Ag2MoI4O14 [#15] by HSEsol → computed minimum direct band gap 3.49 eV
Sr5Nb4O15 [P-3c1] by r2SCAN0 → computed minimum direct band gap 5.60 eV [experiment: optical gap = 4.04 eV (at an unstated temperature, from the onset of diffuse reflectance, on a powder)]